At the r²SCAN level, tetragonal Ca2Ga3InRh4 (P-4m2) shows an energy of formation of -0.70 eV per atom.
At the r²SCAN level, orthorhombic Mo9Se11 shows an energy of formation of -0.56 eV per atom.
According to r²SCAN, cubic AlCoMnNb (F-43m) has an energy of formation of -0.25 eV per atom.
According to r²SCAN, orthorhombic GaY (Cmcm) has an energy of formation of -0.76 eV per atom. Experimentally, it has a formation enthalpy of -140 kJ/mol (powder, high-temperature direct synthesis calorimetry).
According to r²SCAN, tetragonal AgF6Tl2Zn (I4/mmm) has an energy of formation of -1.97 eV per atom.
According to r²SCAN, tetragonal Ga2TiV2 (P4/mbm) has an energy of formation of -0.29 eV per atom.
According to r²SCAN, orthorhombic Mn4TaTi3 (Pmmm) has an energy of formation of -0.12 eV per atom.
According to r2SCAN+rVV10, Fr2AuO2 (I4/mmm) has an energy of formation of -1.00 eV per atom.
At the r²SCAN level, hexagonal CaNi6Sb4 (P-6m2) shows an energy of formation of -0.25 eV per atom.
At the r²SCAN level, orthorhombic Ag2AlZr2 (Cmmm) shows an energy of formation of -0.18 eV per atom.
At the r2SCAN+rVV10 level, tetragonal Cl7Cs2KPb2 (I4/mmm) shows an energy of formation of -1.84 eV per atom.
According to r2SCAN+rVV10, La2IBr5 (Pm) has an energy of formation of -2.20 eV per atom.
At the r²SCAN level, MgPtCu4 (F-43m) shows an energy of formation of -0.21 eV per atom.
According to r²SCAN, orthorhombic Mg2NiRuSb2 (Ibam) has an energy of formation of -0.35 eV per atom.
According to r²SCAN, tetragonal InNbRh2 (I4/mmm) has an energy of formation of -0.53 eV per atom.
At the r²SCAN level, tetragonal InRu3V2 (P4/mmm) shows an energy of formation of -0.30 eV per atom.